BeO (No. 136) by TM => atomic volume 7 Å³/atom [lab value: volume 6.97 Å³/atom (diffraction)]
InNiF6 (No. 148), +1.5% strain applied along the [0001] axis by PET-OMat-S (machine-learned potential) => strain energy E_s 0.528 meV atom⁻¹, uniaxial stress (tension positive) 0.859 GPa
CaC2N2Se2 (No. 15) by r²SCAN0 => computed bandgap 5.1 eV
Rh2PdSi2 (P4/mbm) by SevenNet-0 (machine-learned potential) => Hill shear modulus 34.59 GPa, Hill-averaged Young's modulus 98.29 GPa, elastic constant C11 249.6 GPa, elastic constant C12 209.0 GPa, elastic constant C13 172.1 GPa, elastic constant C33 256.9 GPa
Mg2GeO4 (Imma) by DFT (r2SCAN) => frequency of the lowest Γ-point optical mode (negative values denote imaginary frequencies) 160.2 1/cm, direction-averaged optical dielectric constant 3.161, long-wavelength refractive index n_∞ averaged over polarisation directions 1.778 [lab value: Mg2GeO4 (spinel, Fd-3m): refractive index 1.768 (at 589 nm)]
LiYPdPb (No. 216) by WC (remark: doubtful: the gap is so narrow that the bands may be inverted) => electron effective mass 0.59 m_e
Y3GaN (No. 221) by DFT-LDA => ν_VRH 0.210, longitudinal acoustic velocity (polycrystalline average) 5.911 km/s, v_t (polycrystal) 3.580 km/s, θ_D^el 433.1 K
GeO2 (No. 5) by HSE06+BSE => exciton binding energy (lowest direct state) 1.060 eV, lowest bright exciton energy 4.833 eV, n(589 nm) with excitonic effects 1.726 [lab value: GeO2 (amorphous): refractive index 1.607 (at 589 nm)]
ScBiAs2O8 (No. 30) by DFT (PBEsol) => compression modulus 138 GPa
NiIn2 (No. 225), +2% isotropic strain within the (001) plane by BLYP => frequency of the lowest Γ-point optical mode (negative values denote imaginary frequencies) 104.1 1/cm
AgSb3O6 (No. 10) by DFT-LDA => enthalpy of formation -1.0 eV atom⁻¹
LaYCN2O2 (No. 156), under 5 GPa pressure by evGW0@PBEsol => computed bandgap 5.5 eV